Relaxed structures from a DFT study of vanadium (V, which isn't a vacancy) on Pb's site in PbZrO3 (Pbam)

They can include metastable forms and reference structures, such as a clean host or a free molecule. Learned potentials proposed many of the starting structures, and made any amorphous part.

A periodic cell (O48Pb15VZr16, charge -1, atomic moments summing to 3.3 μB), relaxed in r2SCAN with forces of up to 0.16 eV/Å left:
80
Lattice="-5.9157 0 8.2202 5.9157 0 8.2202 0 11.8259 0" pbc="T T T"
O -0.026 8.821 1.709
O 0.261 2.7 1.991
Zr 1.469 4.436 2.045
Zr -1.397 7.391 2.043
O -0.083 5.787 2.242
O -0.221 11.549 2.165
O -1.398 1.342 4.106
V 0.323 2.54 4.103
O 1.743 4.03 4.106
Pb -1.726 4.607 4.108
Pb 1.833 7.382 4.108
O -1.647 7.68 4.107
O 1.271 10.061 4.107
Pb -1.184 10.567 4.107
O 2.89 5.951 5.782
O -3.054 5.982 5.859
O -0.081 5.79 5.971
O 2.937 0.031 6.062
Zr 4.364 1.477 6.143
Zr 1.553 10.387 6.138
O -0.22 11.551 6.051
O -3.077 0.104 6.185
Zr -1.516 1.467 6.196
O 0.259 2.703 6.216
Zr 1.469 4.436 6.168
Zr -1.397 7.391 6.171
Zr -4.384 10.36 6.161
O -2.727 3.115 6.358
O 3.226 3.156 6.406
O 2.823 8.767 6.403
O -3.019 8.824 6.451
O -0.028 8.823 6.509
Pb -1.181 10.368 8.06
O -1.146 1.211 8.246
O 4.769 1.203 8.188
Pb -4.632 1.452 8.15
Pb -1.727 4.417 8.201
Pb 4.188 4.418 8.231
O -4.157 4.698 8.226
O 1.757 4.7 8.207
O -1.756 6.991 8.225
O 4.159 6.993 8.211
Pb -4.169 7.513 8.225
Pb 1.747 7.514 8.211
O -4.705 10.702 8.211
O 1.213 10.702 8.224
Pb 1.284 1.45 8.28
Pb 4.737 10.367 8.372
O -2.685 3.16 10.033
O -3.091 8.768 10.032
O 2.897 8.824 9.987
O -0.054 8.888 10.032
O 0.271 2.728 10.104
O 3.191 3.116 10.076
Zr 4.4 1.465 10.236
O 2.836 0.106 10.252
Zr -1.553 1.475 10.291
Zr 1.417 4.439 10.276
Zr -1.405 7.401 10.263
Zr -4.363 10.386 10.297
Zr 1.531 10.359 10.273
O -2.98 0.031 10.369
O -0.104 5.803 10.406
O 2.861 5.983 10.575
O -3.027 5.953 10.652
O -0.065 11.752 10.662
Pb 1.176 1.544 12.322
O -1.288 1.845 12.327
O 1.566 4.099 12.327
Pb -1.729 4.454 12.323
Pb 1.818 7.385 12.328
O -1.633 7.716 12.328
O 1.39 10.002 12.328
Pb -1.144 10.403 12.329
O -0.064 11.752 13.995
O -0.102 5.806 14.249
Zr 1.416 4.439 14.377
Zr -1.405 7.4 14.392
O 0.267 2.731 14.555
O -0.055 8.889 14.622

A periodic cell (O48Pb15VZr16, charge -3, atomic moments summing to 1.8 μB), relaxed in r2SCAN with forces of up to 0.17 eV/Å left:
80
Lattice="-5.9157 0 8.2202 5.9157 0 8.2202 0 11.8259 0" pbc="T T T"
O -0.063 8.836 1.781
O 0.31 2.642 1.953
Zr -1.477 1.525 2.059
Zr 1.446 4.393 2.118
Zr -1.422 7.393 2.085
O -0.228 11.557 2.14
O -0.092 5.808 2.299
O -1.412 1.291 4.104
V 0.277 2.578 4.106
O 1.869 3.931 4.105
Pb -1.494 4.614 4.124
Pb 1.88 7.42 4.081
O -1.769 7.821 4.105
O 1.249 10.109 4.107
Pb -1.208 10.578 4.103
O 2.886 5.95 5.784
O -0.109 5.799 5.935
O 2.907 0.044 6.066
Zr 4.356 1.454 6.146
Zr 1.442 4.397 6.092
O -3.282 6.223 6.076
Zr -1.426 7.401 6.126
Zr 1.549 10.359 6.143
O -0.245 11.546 6.074
O -3.096 0.129 6.196
Zr -1.476 1.523 6.15
Zr -4.372 10.373 6.174
O 0.32 2.632 6.264
O -2.72 3.18 6.329
O 2.856 8.788 6.316
O 3.236 3.148 6.415
O -0.052 8.826 6.436
O -2.95 8.936 6.511
Pb -1.227 10.4 7.973
Pb -4.164 7.396 8.077
O 4.765 1.203 8.17
Pb -4.632 1.46 8.155
Pb 4.175 4.427 8.154
O 1.744 4.694 8.173
O -1.744 7.04 8.208
O 4.175 7.028 8.223
O -4.71 10.685 8.22
O 1.2 10.684 8.211
O -1.157 1.195 8.258
Pb 1.276 1.458 8.27
Pb -1.74 4.425 8.282
O -4.181 4.7 8.257
Pb 1.766 7.384 8.341
Pb 4.691 10.404 8.469
O 2.949 8.911 9.919
O -2.703 3.129 9.996
O 0.254 2.752 10.072
O 3.182 3.163 10.104
O -3.076 8.775 10.148
O -0.023 8.861 10.114
O 2.854 0.098 10.225
Zr -1.42 7.393 10.238
Zr -1.553 1.466 10.285
Zr 1.437 4.439 10.273
O -0.159 5.766 10.3
Zr -4.364 10.367 10.29
Zr 1.552 10.372 10.252
O -2.977 0.021 10.382
O 2.659 6.197 10.36
O -3.019 5.944 10.645
O -0.041 11.774 10.685
Pb 1.143 1.531 12.345
O -1.27 1.868 12.326
O 1.39 4.232 12.326
Pb 1.746 7.358 12.317
O -1.589 7.653 12.327
O 1.43 10.011 12.324
Pb -1.096 10.331 12.29
Pb -1.665 4.496 12.352
O -0.059 11.76 13.96
O -0.185 5.741 14.346
Zr 1.436 4.447 14.379
Zr -1.424 7.401 14.408
O 0.279 2.733 14.56
O 0.013 8.824 14.559

A periodic cell (O48Pb15VZr16, charge -3, atomic moments summing to 3.2 μB), relaxed in r2SCAN with forces of up to 0.16 eV/Å left:
80
Lattice="-5.9157 0 8.2202 5.9157 0 8.2202 0 11.8259 0" pbc="T T T"
O -0.037 3.09 1.675
O -0.157 9.062 1.848
Zr 1.427 4.395 2.045
O 0.319 0.3 2.086
Zr -1.366 7.416 2.06
O 0.16 6.052 2.239
V 0.273 0.265 4.108
O -1.275 1.722 4.107
O 1.677 4.163 4.107
Pb -1.782 4.554 4.109
Pb 1.796 7.234 4.091
O -1.576 7.665 4.108
O 1.568 10.432 4.108
Pb -1.897 10.458 4.109
O 3.046 5.892 5.772
O -2.78 5.809 5.879
O 0.153 6.046 5.985
O 0.314 0.294 6.13
Zr 4.376 1.468 6.123
Zr -1.452 1.507 6.204
Zr 1.424 4.4 6.168
Zr -1.366 7.42 6.152
Zr 1.528 10.353 6.211
O -2.778 11.744 6.24
O -3.197 8.652 6.324
O 3.167 11.661 6.307
O 2.768 8.719 6.393
O -0.152 9.059 6.367
O -2.877 2.992 6.455
O 3.039 3.024 6.475
O -0.034 3.086 6.541
O -4.696 10.656 8.119
O 4.794 1.162 8.174
Pb -4.656 1.357 8.22
Pb 1.26 1.359 8.209
Pb -1.724 4.344 8.159
O -4.162 4.864 8.218
O 1.754 4.86 8.218
O -1.736 7.117 8.215
O 4.181 7.113 8.222
Pb -4.169 7.431 8.194
Pb 1.75 7.427 8.233
Pb 4.606 10.395 8.158
O -1.119 1.16 8.26
Pb 4.197 4.335 8.26
Pb -1.31 10.405 8.267
O 1.219 10.655 8.318
O -2.883 3.019 9.952
O 3.04 2.994 9.977
O -0.28 9.103 10.039
O 0.01 3.008 10.054
O 2.714 8.649 10.118
O -3.16 8.71 10.059
O -2.743 11.653 10.129
Zr 4.464 1.507 10.228
Zr -4.392 10.354 10.224
O 3.134 11.748 10.198
Zr -1.542 1.473 10.309
Zr 1.424 4.42 10.262
Zr -1.396 7.396 10.252
O 0.151 6.067 10.421
Zr 1.52 10.339 10.413
O 3.13 5.814 10.564
O 0.141 0.144 10.666
O -2.866 5.891 10.669
Pb 1.386 1.262 12.325
O -1.631 1.782 12.326
O 1.702 4.261 12.329
Pb -1.826 4.377 12.337
Pb 1.777 7.31 12.319
O -1.609 7.791 12.327
O 0.852 9.672 12.326
Pb -1.378 10.216 12.304
O 0.146 0.148 13.995
O 0.144 6.062 14.234
Zr 1.519 10.338 14.238
Zr 1.424 4.424 14.394
Zr -1.397 7.4 14.398
O 0.007 3.013 14.602
O -0.263 9.091 14.628

A periodic cell (O48Pb15VZr16, charge -2, atomic moments summing to 2.6 μB), relaxed in r2SCAN with forces of up to 0.12 eV/Å left:
80
Lattice="-5.9157 0 8.2202 5.9157 0 8.2202 0 11.8259 0" pbc="T T T"
O -0.045 8.812 1.758
O 0.327 2.62 1.998
Zr 1.466 4.421 2.09
Zr -1.421 7.382 2.083
O -0.247 11.533 2.12
O -0.106 5.781 2.278
O -1.325 1.292 4.106
V 0.351 2.535 4.104
O 1.866 3.93 4.107
Pb -1.485 4.574 4.11
Pb 1.879 7.437 4.108
O -1.757 7.795 4.108
O 1.247 10.118 4.106
Pb -1.185 10.556 4.109
O 2.869 5.947 5.788
O -0.107 5.782 5.939
O 2.918 0.047 6.063
Zr 4.366 1.464 6.148
Zr 1.466 4.422 6.124
O -3.268 6.199 6.081
Zr -1.422 7.383 6.133
Zr 1.559 10.368 6.149
O -0.244 11.537 6.096
O -3.087 0.137 6.168
Zr -1.514 1.487 6.181
O 0.325 2.624 6.214
Zr -4.374 10.366 6.167
O -2.71 3.161 6.3
O 2.862 8.788 6.304
O 3.246 3.153 6.413
O -0.045 8.813 6.456
O -2.946 8.93 6.518
Pb -1.201 10.341 7.99
Pb -4.158 7.425 8.085
O -1.163 1.246 8.237
O 4.752 1.24 8.197
Pb -4.636 1.461 8.18
Pb 1.281 1.458 8.247
Pb 4.206 4.426 8.158
O 1.725 4.644 8.172
O -1.74 7.019 8.216
O 4.175 7.023 8.22
O -4.693 10.687 8.213
O 1.227 10.686 8.221
Pb -1.71 4.425 8.275
O -4.189 4.641 8.262
Pb 1.759 7.425 8.351
Pb 4.714 10.339 8.442
O 2.968 8.928 9.924
O -2.667 3.155 10.025
O 0.282 2.717 10.092
O 3.206 3.16 10.132
O -3.053 8.788 10.127
O 0.017 8.817 10.064
Zr -1.414 7.389 10.247
O 2.827 0.138 10.27
Zr -1.552 1.463 10.285
Zr 4.402 1.485 10.252
Zr 1.44 4.436 10.278
O -0.184 5.725 10.301
Zr -4.357 10.367 10.285
Zr 1.542 10.365 10.267
O -2.998 0.045 10.368
O 2.649 6.195 10.354
O -3.048 5.948 10.647
O -0.07 11.743 10.677
Pb 1.146 1.559 12.319
O -1.273 1.854 12.326
O 1.372 4.211 12.327
Pb -1.656 4.462 12.324
Pb 1.751 7.344 12.327
O -1.586 7.647 12.327
O 1.409 9.992 12.327
Pb -1.127 10.363 12.329
O -0.069 11.743 13.979
Zr 1.438 4.437 14.375
O -0.183 5.727 14.355
Zr -1.413 7.389 14.407
O 0.277 2.722 14.567
O 0.019 8.816 14.591

A periodic cell (O48Pb15VZr16, charge -2, atomic moments summing to 3.8 μB), relaxed in r2SCAN:
80
Lattice="-5.9157 0 8.2202 5.9157 0 8.2202 0 11.8259 0" pbc="T T T"
O 0.004 8.782 1.719
O 0.287 2.678 2.01
Zr 1.477 4.453 2.052
O -0.205 5.669 2.071
Zr -1.414 7.369 2.062
O -0.232 11.545 2.131
O -1.341 1.332 4.106
V 0.352 2.548 4.105
O 1.737 4.049 4.108
Pb -1.706 4.555 4.12
Pb 1.692 7.401 4.105
O -1.672 7.666 4.106
O 1.219 10.124 4.106
Pb -1.163 10.567 4.107
O 2.817 6.031 5.81
O -3.141 6.038 5.895
O 2.901 0.082 6.048
O -3.101 0.125 6.147
Zr 4.373 1.484 6.148
O -0.207 5.667 6.133
Zr 1.566 10.396 6.144
O -0.234 11.542 6.082
Zr -1.525 1.464 6.19
O 0.287 2.678 6.202
O -2.699 3.148 6.199
Zr 1.475 4.453 6.165
Zr -1.414 7.373 6.154
Zr -4.389 10.366 6.17
O 3.272 3.197 6.3
O 0.007 8.779 6.491
O -2.983 8.87 6.462
O 2.907 8.851 6.472
Pb -1.173 10.316 8.084
O -1.174 1.244 8.241
O 4.741 1.251 8.191
Pb -4.646 1.478 8.208
Pb 1.27 1.476 8.227
Pb -1.64 4.505 8.208
Pb 4.276 4.507 8.234
O -4.131 4.603 8.236
O 1.787 4.605 8.196
O -1.775 6.982 8.209
O 4.139 6.981 8.226
Pb -4.16 7.515 8.21
Pb 1.757 7.511 8.235
O -4.685 10.715 8.214
O 1.229 10.712 8.219
Pb 4.744 10.314 8.357
O -0.022 8.852 9.944
O -3.012 8.852 9.964
O 2.931 8.868 9.973
O 0.305 2.692 10.083
O -2.651 3.192 10.124
Zr 4.389 1.466 10.243
O 3.212 3.145 10.229
O -0.178 5.722 10.206
O 2.817 0.122 10.281
Zr -1.541 1.488 10.286
Zr 1.424 4.448 10.261
Zr -1.427 7.394 10.295
Zr -4.35 10.401 10.29
Zr 1.526 10.366 10.264
O -3.01 0.08 10.389
O 2.776 6.038 10.536
O -3.098 6.032 10.618
O -0.107 11.711 10.644
Pb 1.192 1.625 12.335
O -1.236 1.871 12.327
O 1.388 4.156 12.327
Pb -1.721 4.393 12.341
Pb 1.717 7.382 12.327
O -1.131 7.545 12.33
O 1.336 9.976 12.326
Pb -1.132 10.388 12.324
O -0.108 11.71 14.008
Zr 1.424 4.45 14.395
O -0.182 5.717 14.443
Zr -1.427 7.397 14.363
O 0.312 2.686 14.563
O -0.017 8.848 14.711

A periodic cell (O48Pb15VZr16, atomic moments summing to 2.6 μB), relaxed in r2SCAN with forces of up to 0.20 eV/Å left:
80
Lattice="-5.9157 0 8.2202 5.9157 0 8.2202 0 11.8259 0" pbc="T T T"
O -0.035 8.832 1.695
Zr -1.39 7.383 2.043
O 0.222 2.748 2.17
O -0.058 5.807 2.233
O -0.236 11.557 2.178
O -1.349 1.411 4.107
V 0.552 2.328 4.107
O 1.759 3.999 4.107
Pb -1.813 4.574 4.109
Pb 1.821 7.413 4.107
O -1.619 7.691 4.107
O 1.245 10.059 4.107
Pb -1.169 10.51 4.107
O -2.999 5.925 5.772
O 2.894 5.956 5.773
O 0.22 2.751 6.043
O -0.057 5.81 5.978
O -0.234 11.559 6.037
O 2.916 0.047 6.063
Zr 4.353 1.479 6.147
Zr 1.543 10.397 6.144
O -3.127 0.147 6.218
Zr -1.527 1.448 6.199
Zr 1.484 4.465 6.168
Zr -1.39 7.384 6.171
Zr -4.4 10.344 6.155
O -2.736 3.105 6.371
O 3.227 3.167 6.407
O -3.039 8.808 6.428
O 2.816 8.776 6.399
O -0.037 8.834 6.521
Pb -4.596 1.411 8.057
Pb -1.179 10.339 8.093
O -1.137 1.27 8.235
O 4.777 1.268 8.2
Pb -1.72 4.392 8.186
Pb 4.194 4.393 8.247
O -4.157 4.7 8.223
O 1.758 4.703 8.211
O -1.768 6.987 8.221
O 4.148 6.989 8.214
Pb -4.178 7.524 8.248
Pb 1.738 7.525 8.187
O -4.71 10.713 8.211
O 1.207 10.713 8.223
Pb 4.739 10.336 8.341
Pb 1.321 1.41 8.375
O -2.686 3.17 10.029
O -3.099 8.776 10.034
O 2.878 8.809 10.008
O -0.067 8.899 10
O 0.277 2.724 10.14
O 3.181 3.105 10.061
O 2.787 0.148 10.217
Zr 4.389 1.447 10.236
Zr -1.563 1.478 10.287
Zr 1.412 4.436 10.271
Zr -4.432 4.463 10.265
Zr -1.408 7.395 10.266
Zr 1.516 10.344 10.28
Zr -4.373 10.396 10.29
O -3 0.046 10.37
O -0.076 5.824 10.415
O -0.088 11.746 10.624
O 2.915 5.927 10.662
O -3.024 5.958 10.66
Pb 1.167 1.558 12.324
O -1.306 1.829 12.327
O 1.609 4.08 12.327
Pb -1.735 4.434 12.325
Pb 1.826 7.401 12.329
O -1.624 7.741 12.327
O 1.367 10.021 12.327
Pb -1.176 10.431 12.328
O -0.087 11.747 14.033
O -0.075 5.827 14.239
Zr 1.411 4.436 14.382
Zr -1.408 7.395 14.389
O 0.274 2.727 14.516
O -0.068 8.9 14.654

A periodic cell (O48Pb15VZr16, charge +2, atomic moments summing to 0.9 μB), relaxed in r2SCAN with forces of up to 0.24 eV/Å left:
80
Lattice="-5.9157 0 8.2202 5.9157 0 8.2202 0 11.8259 0" pbc="T T T"
O -0.033 2.999 1.568
Zr 1.43 4.377 1.992
Zr -1.393 7.385 2.025
O -0.268 9.136 1.951
O 0.052 5.936 2.341
O 0.35 0.467 2.667
V 0.551 1.603 4.101
O -1.264 1.956 4.106
O 1.282 3.261 4.109
Pb -1.724 4.619 4.106
Pb 1.731 7.332 4.104
O -1.664 7.758 4.107
O 1.316 10.02 4.107
Pb -1.187 10.152 4.104
O 0.353 0.474 5.543
O 2.947 5.781 5.662
O -2.896 5.86 5.83
O 0.052 5.935 5.874
O 3.173 11.643 6.039
Zr 4.373 1.46 6.141
Zr 1.592 10.375 6.119
O -2.779 11.71 6.052
Zr 1.43 4.377 6.219
Zr -1.392 7.386 6.189
Zr -4.345 10.381 6.187
Zr -1.565 1.505 6.254
O -0.268 9.136 6.266
O -3.179 8.669 6.362
O 2.718 8.697 6.374
O -2.906 2.976 6.492
O 3.031 2.97 6.508
O -0.036 3.005 6.653
O -1.178 1.008 8.211
O 4.738 1.008 8.223
Pb -4.702 1.58 8.181
Pb -1.659 4.342 8.231
Pb 4.249 4.348 8.2
O -4.232 4.832 8.243
O 1.687 4.833 8.19
O -1.758 7.099 8.23
O 4.159 7.098 8.204
Pb -4.173 7.468 8.184
Pb 4.661 10.31 8.157
O 1.162 10.642 8.172
Pb 1.214 1.579 8.255
Pb 1.742 7.47 8.251
Pb -1.254 10.31 8.278
O -4.751 10.639 8.261
O 0.08 2.909 9.949
O -2.885 2.969 9.927
O 3.009 2.977 9.94
O -3.198 8.693 10.065
O 2.739 8.672 10.07
O -0.193 9.009 10.123
Zr 4.348 1.506 10.179
Zr 1.569 10.382 10.248
Zr -1.542 1.459 10.295
Zr 1.428 4.462 10.28
Zr -1.44 7.402 10.298
Zr -4.322 10.373 10.315
O -2.744 11.643 10.397
O 3.138 11.709 10.381
O -0.046 5.897 10.496
O 0.148 0.086 10.605
O 3.018 5.863 10.604
O -2.971 5.783 10.774
Pb 1.18 1.448 12.328
O -1.273 1.789 12.328
O 1.565 4.08 12.326
Pb -1.509 4.586 12.325
Pb 1.79 7.519 12.332
O -1.659 7.75 12.328
O 1.436 10.034 12.327
Pb -1.125 10.34 12.332
O 0.146 0.083 14.047
O -0.044 5.899 14.158
Zr 1.429 4.461 14.374
Zr -1.442 7.402 14.357
O -0.195 9.011 14.528
O 0.082 2.905 14.704

A periodic cell (O48Pb15VZr16, charge -5, atomic moments summing to 2 μB), relaxed in r2SCAN with forces of up to 0.21 eV/Å left:
80
Lattice="-5.9157 0 8.2202 5.9157 0 8.2202 0 11.8259 0" pbc="T T T"
O -0.197 9.085 1.766
Zr -1.434 7.378 2.04
Zr 1.449 10.391 2.043
Zr -1.454 1.441 2.061
Zr 1.449 4.552 2.061
O 0.086 6.049 2.147
O 0.042 3 2.239
V 1.465 1.493 2.358
O 0.051 0.082 2.805
Pb -1.767 4.238 3.931
O -1.676 1.786 4.142
O 1.637 4.388 4.138
O -1.535 7.599 4.107
Pb 1.822 7.552 4.105
O 1.319 9.948 4.141
Pb -1.175 10.475 4.273
O -2.786 11.616 5.868
O 0.016 -0.001 5.97
O 3.065 5.862 6.046
Zr -1.551 1.45 6.128
O 3.076 3.067 6.128
Zr 1.415 4.425 6.124
O -2.762 5.763 6.135
Zr -1.421 7.378 6.138
O -3.224 8.605 6.09
Zr 1.569 10.425 6.143
O 3.13 11.71 6.084
O 2.689 8.646 6.242
Zr -4.439 10.41 6.196
O 0.115 6.014 6.298
O -2.863 3.021 6.404
O -0.203 9.036 6.366
O 0.027 2.936 6.465
Pb -1.826 4.455 7.957
Pb -4.96 0.873 8.075
Pb 1.201 1.587 8.148
Pb 1.77 7.344 8.077
O -1.267 1.164 8.248
O 3.995 1.748 8.239
Pb 4.14 4.14 8.187
O 1.797 4.542 8.23
O -4.208 4.621 8.249
O 4.138 7.185 8.234
O -1.756 7.42 8.24
Pb -4.148 7.669 8.215
O -3.895 9.999 8.24
Pb -1.237 10.268 8.167
Pb 4.57 10.385 8.244
O 1.264 10.594 8.223
O 0.172 2.85 10.068
O -0.224 9.066 10.107
O 2.702 8.638 10.235
Zr -1.509 1.49 10.267
O -2.988 2.925 10.28
O 3.137 3.131 10.31
Zr 1.442 4.498 10.294
O 0.107 6.017 10.275
Zr -1.418 7.364 10.301
Zr 1.557 10.328 10.256
O -3.192 8.668 10.409
O 3.03 11.755 10.428
O -2.848 5.858 10.482
O 3.055 5.855 10.507
O 0.047 0.021 10.602
O -2.94 0.018 10.694
Pb 1.203 1.491 12.229
Pb -1.221 10.387 12.2
O -1.277 1.874 12.31
Pb 1.791 7.563 12.327
O 1.319 9.925 12.316
O 1.626 4.245 12.354
O -1.503 7.617 12.377
Pb -1.813 4.304 12.508
O -0.013 11.794 13.613
O 0.175 6.102 14.332
Zr -1.427 1.435 14.402
O -0.083 3.112 14.424
Zr 1.4 4.457 14.409
Zr -1.386 7.383 14.422
O -0.202 9.097 14.735

A periodic cell (O48Pb15VZr16, charge -4, atomic moments summing to 1.2 μB), relaxed in r2SCAN with forces of up to 0.10 eV/Å left:
80
Lattice="-5.9157 0 8.2202 5.9157 0 8.2202 0 11.8259 0" pbc="T T T"
O -0.067 8.887 1.744
Zr -1.431 1.475 2.044
O 0.027 2.924 1.954
Zr -1.401 7.375 2.047
Zr 1.392 4.374 2.061
O -0.273 11.595 2.182
O 0.016 5.929 2.277
V 2.78 0.072 4.106
O -1.781 1.546 4.109
O 1.691 4.213 4.114
Pb -1.844 4.392 4.146
Pb 1.781 7.204 4.114
O -1.616 7.801 4.105
O 1.366 10.291 4.105
Pb -1.273 10.399 4.126
O -2.983 5.969 5.72
O 2.933 5.996 5.783
O 0.015 5.93 5.929
O -0.247 11.625 6.08
O -3.187 0.237 6.246
O 2.703 0.271 6.195
Zr -1.413 1.484 6.182
Zr 4.378 1.498 6.171
Zr 1.412 4.381 6.161
Zr -1.402 7.374 6.168
Zr 1.583 10.373 6.167
O 0.03 2.943 6.27
O -2.822 3.138 6.337
O 3.161 3.219 6.416
O -3.051 8.847 6.435
O 2.834 8.784 6.518
O -0.076 8.9 6.455
Pb -4.454 1.296 8.009
Pb -1.168 10.334 8.061
O 4.633 1.268 8.217
O -1.457 1.381 8.216
Pb -1.756 4.261 8.22
Pb 4.14 4.333 8.243
O -4.207 4.745 8.216
O 1.722 4.795 8.226
O -1.715 7 8.196
O 4.174 6.992 8.235
Pb -4.225 7.516 8.202
Pb 1.709 7.519 8.233
O -4.719 10.751 8.168
O 1.237 10.664 8.255
Pb 4.697 10.399 8.403
Pb 1.414 1.264 8.531
O -0.028 8.841 9.841
O -3.066 8.82 9.917
O 3.058 3.075 10.022
O 2.845 8.818 10.032
O 2.795 0.166 10.138
O 0.017 2.967 10.127
O -2.764 3.217 10.075
O -3.276 0.292 10.244
Zr -1.436 7.387 10.241
O 0.082 0.179 10.311
Zr -1.554 1.457 10.297
Zr 1.368 4.411 10.272
Zr -4.365 10.37 10.264
Zr 1.415 10.313 10.375
O 0.012 5.954 10.502
O 2.946 5.948 10.709
O -2.99 5.988 10.652
O -1.79 1.736 12.34
O 1.675 4.114 12.324
Pb -1.846 4.345 12.295
Pb 1.815 7.268 12.308
O -1.643 7.791 12.315
O 2.118 10.545 12.334
Pb 1.688 1.264 12.412
Pb -1.069 10.229 12.368
O 0 0.094 14.15
O 0.003 5.953 14.167
Zr 1.399 10.302 14.304
Zr 1.367 4.425 14.389
Zr -1.429 7.413 14.396
O 0.072 2.922 14.509
O 0.031 8.789 14.91

A periodic cell (O48Pb15VZr16, charge -4, atomic moments summing to 2.4 μB), relaxed in r2SCAN with forces of up to 0.18 eV/Å left:
80
Lattice="-5.9157 0 8.2202 5.9157 0 8.2202 0 11.8259 0" pbc="T T T"
O -0.042 8.813 1.758
O 0.306 2.627 1.96
O -0.184 5.757 1.977
Zr -1.456 7.396 2.062
O -0.272 11.543 2.125
Zr 1.454 4.391 2.176
O -1.384 1.347 4.106
V 0.327 2.589 4.106
O 2.036 3.758 4.105
Pb -1.271 4.753 4.118
Pb 1.653 7.233 4.104
O -1.73 7.849 4.104
O 1.172 10.188 4.106
Pb -1.224 10.553 4.104
O 2.843 6.01 5.75
O 2.864 0.09 6.045
Zr 1.448 4.394 6.035
O -3.306 6.244 6.058
Zr -1.459 7.398 6.147
Zr 1.55 10.354 6.132
O -0.283 11.532 6.084
O -3.139 0.163 6.165
Zr -1.485 1.506 6.164
Zr 4.344 1.465 6.153
O -0.191 5.749 6.245
Zr -4.376 10.355 6.193
O 0.317 2.619 6.254
O -2.712 3.173 6.297
O 2.924 8.868 6.296
O 3.278 3.184 6.384
O -0.032 8.801 6.454
O -2.92 8.979 6.489
Pb -1.219 10.346 8
Pb -4.212 7.28 8.119
O 4.741 1.206 8.166
Pb -4.627 1.46 8.173
Pb 4.265 4.489 8.158
O 1.786 4.7 8.159
O -1.819 7.05 8.225
O 4.1 7.042 8.204
O -4.704 10.725 8.225
O 1.212 10.722 8.204
O -1.175 1.193 8.261
Pb 1.278 1.456 8.263
Pb -1.649 4.479 8.287
O -4.142 4.709 8.267
Pb 1.703 7.276 8.326
Pb 4.698 10.359 8.447
O 2.978 8.958 9.937
O -2.678 3.153 10.014
O -0.006 8.851 10.029
O 0.261 2.751 10.068
O 3.187 3.16 10.138
O -2.998 8.865 10.135
O -0.173 5.745 10.164
Zr 1.541 10.358 10.238
O 2.799 0.14 10.256
Zr -1.57 1.474 10.28
Zr 4.428 1.512 10.27
Zr 1.467 4.423 10.267
Zr -1.442 7.401 10.279
Zr -4.364 10.357 10.301
O -3.037 0.076 10.391
O 2.628 6.223 10.373
O -3.071 6.009 10.673
O -0.074 11.761 10.697
Pb 1.147 1.477 12.349
O -1.255 1.889 12.325
O 1.342 4.33 12.326
Pb 1.678 7.355 12.32
O -1.257 7.584 12.328
O 1.374 10 12.325
Pb -1.102 10.304 12.309
Pb -1.603 4.396 12.374
O -0.082 11.756 13.948
Zr 1.473 4.428 14.386
Zr -1.441 7.41 14.376
O -0.197 5.718 14.47
O 0.288 2.732 14.558
O 0.015 8.833 14.629

A periodic cell (O48Pb15VZr16, charge +3), relaxed in r2SCAN with forces of up to 0.37 eV/Å left:
80
Lattice="-5.9157 0 8.2202 5.9157 0 8.2202 0 11.8259 0" pbc="T T T"
O -0.033 11.772 1.775
Zr -1.412 7.345 2.027
O -0.201 8.981 2.008
O 0.006 5.886 2.287
O 0.196 2.789 2.362
Pb 1.739 7.395 3.988
O 1.769 1.211 4.091
V 0.633 2.352 4.131
O 1.559 3.963 4.137
Pb -1.863 4.617 4.072
O -1.636 7.706 4.114
Pb -1.188 10.049 4.067
O -1.048 1.425 4.17
O 1.23 10.205 4.163
O 2.903 5.884 5.709
O -2.967 5.912 5.775
O 0.233 2.719 5.945
Zr 4.261 1.419 6.145
O -0.029 5.893 6.102
O -2.861 11.795 6.127
Zr -1.652 1.578 6.213
Zr 1.463 4.511 6.229
Zr -1.417 7.411 6.21
O -3.182 8.688 6.23
O -0.282 9.146 6.228
Zr 1.624 10.208 6.201
Zr -4.357 10.382 6.154
O 3.193 3.166 6.311
O 3.004 11.697 6.309
O -2.82 3.096 6.37
O 2.735 8.645 6.41
Pb -4.826 1.426 8.038
O -1.11 1.243 8.122
O -4.216 4.7 8.228
O 1.77 4.673 8.238
O -1.821 7.149 8.24
O 4.139 7.076 8.218
Pb -4.232 7.729 8.25
O -4.557 10.184 8.22
O 1.086 10.644 8.157
O 4.641 1.675 8.251
Pb 4.187 4.133 8.265
Pb -1.768 4.461 8.294
Pb 4.796 10.33 8.251
Pb 1.758 7.373 8.362
Pb -1.352 10.407 8.38
Pb 1.281 1.341 8.543
O -2.768 3.107 10.002
O 2.753 8.729 10.076
O -2.769 11.655 10.131
O 0.142 2.834 10.169
O 3.127 3.04 10.197
Zr -4.436 4.482 10.241
O -3.225 8.685 10.2
O -0.262 9.06 10.166
O 2.934 11.821 10.22
O 0.095 0.123 10.339
Zr 4.378 1.375 10.292
Zr -1.59 1.473 10.296
Zr 1.392 4.437 10.306
O -0.034 5.912 10.338
Zr -1.455 7.381 10.298
Zr 1.491 10.346 10.257
Zr -4.382 10.465 10.344
O -2.975 5.864 10.705
O 2.934 5.918 10.657
O -1.249 1.606 12.343
Pb 1.106 1.629 12.319
O 1.599 4.101 12.34
O -1.678 7.774 12.338
Pb -1.164 10.153 12.344
O 1.256 10.206 12.32
Pb 1.79 7.44 12.425
Pb -1.707 4.415 12.483
O -0.1 5.849 14.124
Zr 1.375 4.483 14.393
Zr -1.443 7.356 14.392
O -0.216 8.985 14.439
O 0.189 2.821 14.451
O 0.042 0.051 14.564
